Within DFT-PBEsol, Cd₂HfSnO₆ (#8) is found to have a formation energy from the elements of -1.93 eV per atom.
Within HSE06@PBE, a (11-20) slab of ordered NaCl₀.₅Br₀.₅ (#166) (8.0 Å thin film) is found to have an IP of 6.98 eV.
Within DFT-PBE, P_Si (site 3 of 15) in ordered Ge₀.₀₆₂₅Si₀.₉₃₇₅ (#8) (substitution level 1/45) is found to have a calculated gap between the highest occupied and lowest unoccupied levels of 0.000 eV.
An atomically thin sheet of As₂S₃ (#2) (1-layer) was studied in PBEsol+D3(BJ), where its reciprocal of the direction-averaged inverse hole effective mass equals 1.091 m0.
Within DFT-r2SCAN, the (10-10) surface of wurtzite GaN (P63mc) (11.2 Å film) is found to have an E_vac − E_CBM of 4.08 eV. Measurements on it find an electron affinity of 4.06 eV ((10-10) face, scanning tunnelling spectroscopy in vacuum).
V_Cr× in CrPS₄ (#12) (36 atoms/cell) was studied in r²SCAN+rVV10, where its average outward movement of the atoms coordinating the defect site equals 0.083 Å and its max. displacement of host atoms equals 0.267 Å.
A (110) thin film of PbSnTe₂ (film thickness ~10 Å, {100}-oriented with respect to the parent cubic axes, Cd in place of the outermost Sn) was studied in DFT-PBEsol (remark: doubtful), where its work function equals 4.71 eV.
ordered Cd₀.₂₅Zn₀.₇₅O (#38) was studied in MACE-MPA-0 (machine-learned potential), where its mean atomic volume equals 14.2 Å³ per atom.
Within DFT-PBE, a (10-10) slab of epsilon-TaN (#189) (6.0 Å thin film) is found to have an average nearest-neighbor distance of 1.984 Å, a vertical distance between the film's topmost and bottommost nuclei of 4.566 Å and a minimum distance between any two atoms of 1.925 Å.
Within PBE+D3(BJ), an atomically thin sheet of HfS₂ (#186) (1-layer) is found to have a formation energy from the elements of -1.61 eV per atom.
A (10-10) slab of ordered Mg₀.₅Zn₀.₅Se (#186) (7.2 Å thin film) was studied in DFT-PBE, where its average nearest-neighbor distance equals 2.457 Å, its vertical distance between the film's topmost and bottommost nuclei equals 6.970 Å and its minimum distance between any two atoms equals 2.349 Å.
Within PET-OMat-S (machine-learned potential), Ti₃CrMo₂N₆ (#174) is found to have a c44 of 120.8 GPa, a highest Γ-point phonon frequency of the simulation cell of 667.0 cm-1 and a ΔH_mix relative to TiMoN₂ (P-6) and TiCrN₂ (P-6) of -4.379 meV atom⁻¹.
Within DFT-r2SCAN, the (11-20) surface of LiSn2As2 (R-3m) (6.0 Å film) is found to have a calculated bandgap energy of 0.00 eV.
Within vdW-DF2, an atomically thin sheet of CrI₃ is found to have an E_vac − E_CBM of 4.37 eV.
V_N× (site 6 of 6) in ordered W₀.₃₇₅Mo₀.₆₂₅N (#8) (32 atoms/cell) was studied in r²SCAN+SOC, where its DOS within ~0.4 eV of EF equals 0.374 states/eV per atom.
Within DFT-PBE, Cl_S (site 6 of 6) in ordered W₀.₂₅Mo₀.₇₅S₂ (#8) (4.17% Cl-doped) (remark: doubtful) is found to have a total spin magnetic moment of the cell of 0.000 μ_B and a highest spin moment of any atom of 0.000 μ_B.
Co₃Fe₂NiP₄ (#25) was studied in DFT-r2SCAN (remark: doubtful: it includes the strain energy of another functional's geometry), where its formation energy from the elements equals -0.37 eV per atom.
ordered MgTe₀.₇₅S₀.₂₅ (#221) was studied in DFT-PBEsol, where its theoretical density equals 4.454 g/cm³, its average nearest-neighbor distance equals 2.879 Å, its cell length a equals 5.758 Å, its average nearest-neighbor distance around Te (CN = 6) equals 2.879 Å and its average nearest-neighbor distance around S (CN = 6) equals 2.879 Å.
Within DFT-PBE, P_As (site 2 of 4) in GaAl₅As₆ (#25) (substitution level 1/12) is found to have a calculated width of the largest electronic gap close to EF of 1.425 eV and a calculated gap between the highest occupied and lowest unoccupied levels of 1.425 eV.
Within DFT-r2SCAN, the (100) surface of BaNiS2 (P4/nmm) (10.8 Å film) is found to have a DOS within ~0.2 eV of EF of 0.516 states/eV per atom.
Within DFT-PBEsol, a (110) slab of FeNi₂Zn (#47) (8.1 Å thin film) is found to have an E_surf of 1.96 J m⁻².
Within DFT-PBE, a (010) slab of ordered AlP₀.₅Sb₀.₅ (#8) (6.2 Å thin film) is found to have an IP of 5.23 eV.
Within PET-OMat-S (machine-learned potential), Fe₅Co₂Pd₃ (#123) is found to have a mean atomic volume of 12.9 Å³ per atom.
Within PBE+D3, ordered Al₂Mg₀.₅Zn₀.₅O₄ (#216) is found to have a modulus of rigidity (Hill average) of 93.59 GPa, a polycrystalline Young's modulus (Hill) of 240.0 GPa, a highest Γ-point phonon frequency of the simulation cell of 758.0 cm-1, a ΔH_mix relative to Al₂ZnO₄ (Fd-3m) and Al₂MgO₄ (Fd-3m) of -1.437 meV atom⁻¹, a polycrystalline Poisson's ratio ν (Hill average) of 0.282 and a longitudinal wave velocity of the polycrystalline aggregate of 8.799 km s⁻¹.
ordered Hf₀.₅Zr₀.₅STe (#6) was studied in PET-MAD-S 1.6 (machine-learned potential) (remark: doubtful: it includes the strain energy of another functional's geometry), where its formation energy from the elements equals -1.41 eV per atom.
A (11-20) slab of MgSiAs₂ (#156) (4.0 Å thin film) was studied in PBEsol+D3(BJ), where its E_vac − E_CBM equals 4.15 eV.
In_Zn in ordered Mg₀.₇₅Zn₀.₂₅O (#156) (substitution level 1/4) was studied in HSEsol (remark: doubtful), where its total spin magnetic moment of the cell equals 0.500 μ_B and its highest spin moment of any atom equals 0.094 μ_B.
Within LDA (VWN), an atomically thin sheet of tolbachite (CuCl₂) (3-layer-thick film) is found to have a total magnetic moment per atom of 0.00 μ_B/atom.
Within vdW-DF, WMoS2Se2 (Cm) is found to have a calculated bandgap energy of 0.86 eV. In experiments on WMoS2Se2 (alloy, P63/mmc), the optical gap is 1.74 eV (nanostructure, UV-Vis absorbance).
Al_Si (next to 5 Co, 3 Ni, 2 Si and 2 Ti) in TiCo₂NiSi₂ (#26) (25% Al-doped) was studied in DFT-PBE, where its DOS within ~0.4 eV of EF equals 0.679 states/eV per atom.
Within PBEsol+D3(BJ), a (11-20) slab of Si₂CGe (#156) (6.9 Å thin film) is found to have an IP of 4.46 eV.
Within PET-OMat-S+D3(BJ) (machine-learned potential), ordered W₀.₇₅Mo₀.₂₅SeTe (#6) is found to have a modulus of rigidity (Hill average) of 29.96 GPa, a polycrystalline Young's modulus (Hill) of 74.87 GPa and a polycrystalline Poisson's ratio ν (Hill average) of 0.250.